Calculated properties

- Ta-Ru-Fe-Zn compound TaRuFeZn (space group F-43m): PBEsol+SOC net magnetic moment μ 0.18 μB/atom
- Ga2AlN2P (space group P3m1): HSE electronic DOS in a window of about ±0.2 eV centered on the Fermi energy 0.043 states/eV per atom
- Ga5AlN6 (space group Pmm2): HSE calculated bandgap energy 3.31 eV
- ordered Ni2Ga0.5Al0.5Sn (space group Pmmm): r²SCAN frequency of the lowest Γ-point optical mode (negative values denote imaginary frequencies) 29.72 cm-1
- lanthanum indium copper silicide La2InCuSi2 (space group P-6m2): vdW-DF3-opt2 enthalpy of formation -0.54 eV atom⁻¹
- MnSF (space group P3m1): r²SCAN (remark: not the ground state) net magnetic moment μ 1.33 μB/atom
- lead tin sulfide PbSnS2 (space group P63mc): r2SCAN+rVV10 enthalpy of formation -0.48 eV atom⁻¹
- Cu-Rh-Pt compound Cu3Rh2Pt (space group P3m1), cell parameters taken from Ru3Rh2Pt: MS2 calculated bandgap energy 0.00 eV
- SnGe5C2 (space group R3m), +1.5% biaxial strain in the (0001) plane, other dimensions held: HSE electronic DOS in a window of about ±0.2 eV centered on the Fermi energy 0.065 states/eV per atom, strain-induced change in total energy 5.291 meV/atom, mean in-plane stress (negative in compression) 2.825 GPa
- Hg3Zn3Se3STe2 (space group Cm): Stillinger-Weber (force field) K0 61 GPa
- ZnAu2Al (space group Cm): GGA-PBEsol Poisson's ratio (Hill) 0.390, longitudinal wave speed cL in a polycrystal 3.675 km/s, transverse acoustic velocity vT in polycrystalline form 1.560 km/s, Debye temperature ΘD from the average sound velocity 209.2 K
- Rb2SCl4I2 (space group I4/mmm): WC (remark: doubtful) electron effective mass m* 0.16 m0
- CaGeS2 (space group Pm): r²SCAN enthalpy of formation -1.33 eV atom⁻¹
- barium yttrium oxide (BaY2O4) (space group Fd-3m): BEEF-vdW Poisson's ratio (Hill) 0.351, longitudinal wave speed cL in a polycrystal 5.397 km/s, transverse acoustic velocity vT in polycrystalline form 2.585 km/s, Debye temperature ΘD from the average sound velocity 329.8 K
- cubic mercuric telluride (space group F-43m): GGA-PBEsol a 6.518 Å, crystal density 7.874 g cm⁻³, average nearest-neighbor distance 2.822 Å, mean bond length at the Te site for 4-fold coordination 2.822 Å [experiment: a = 6.46 Å, density 8.079 g/cm³ (single crystal, 290 K)]
- Au-Cu compound Au4Cu (space group I4/mmm): PET-OMat-S (machine-learned potential) enthalpy of formation -0.03 eV atom⁻¹
- Li-Au-Zn compound Li3Au4Zn (space group P4/mmm): HSE (remark: doubtful: it includes the strain energy of another functional's geometry) enthalpy of formation -0.45 eV atom⁻¹
- Cu4ZrS4 (space group I-42m), +1.6% biaxial strain in the (110) plane, other dimensions held: GGA-PBEsol frequency of the lowest Γ-point optical mode (negative values denote imaginary frequencies) 62.24 cm-1, mean high-frequency relative permittivity 9.027, zero-frequency electronic refractive index (directional average) 3.005
- NiC2N2SeS (space group Cm), +3% [010] uniaxial strain: r2SCAN+rVV10 net magnetic moment μ 0.29 μB/atom
- copper tin sulfide CuSnS3 (space group R-3), -2.25% uniaxial deformation along [0001], cell otherwise fixed: rSCAN electronic DOS in a window of about ±0.2 eV centered on the Fermi energy 0.695 states/eV per atom
- Pt-Ir compound PtIr2 (space group P-3m1): GGA-PBEsol volume per atom 14.4 A^3/atom
- Ti-Nb-Ir compound Ti3NbIr2 (space group Cmmm): N12 electronic DOS in a window of about ±0.2 eV centered on the Fermi energy 0.559 states/eV per atom
- Ag-Zn-In compound Ag2ZnIn (space group Cmmm): HSE enthalpy of formation 0.00 eV atom⁻¹
- rubidium actinium yttrium selenide Rb2AcYSe4 (space group P2/m): GGA-PBEsol K0 35 GPa
- In-Cu compound In5Cu (space group P-3m1): PET-MAD-S 1.6 (machine-learned potential) volume per atom 23.2 A^3/atom
- yttrium gold germanide YAuGe (space group P63mc): r²SCAN (remark: without LO-TO splitting) highest Γ-point phonon frequency 199 cm-1
- L10 TaIr, +1.5% uniaxial deformation along [100], cell otherwise fixed: HSE electronic DOS in a window of about ±0.2 eV centered on the Fermi energy 0.619 states/eV per atom, average band velocity magnitude at EF 7.286 10⁵ m/s, strain-induced change in total energy 4.366 meV/atom, σ (uniaxial, tension positive) 6.584 GPa
- ordered HgS0.25Se0.75 (space group R3m): r²SCAN crystal density 7.761 g cm⁻³, average nearest-neighbor distance 2.634 Å, a 4.326 Å, c lattice constant 42.43 Å, average nearest-neighbor distance at the 4-coordinate Hg site 2.651 Å
- silver copper aluminum selenide AgCuAl2Se4 (space group I-42m): GGA-PBEsol Debye temperature ΘD from the average sound velocity 251.1 K
- indium aluminum phosphide InAl2P3 (space group I-4m2), 8 GPa: WC calculated bandgap energy 1.30 eV
- infinite-layer SrCuO2, +2.4% [110] uniaxial strain: LAK electronic DOS in a window of about ±0.2 eV centered on the Fermi energy 0.187 states/eV per atom, average band velocity magnitude at EF 6.574 10⁵ m/s, strain-induced change in total energy 5.751 meV/atom, σ (uniaxial, tension positive) 6.143 GPa
- Zr-Pt-Pd compound ZrPtPd2 (space group P4/mmm): HSE electronic DOS in a window of about ±0.2 eV centered on the Fermi energy 0.192 states/eV per atom, average band velocity magnitude at EF 3.869 10⁵ m/s, Hill-averaged shear modulus GH 96.07 GPa, Hill-averaged Young's modulus 249.2 GPa, elastic tensor component C11 309.7 GPa, elastic tensor component C12 167.9 GPa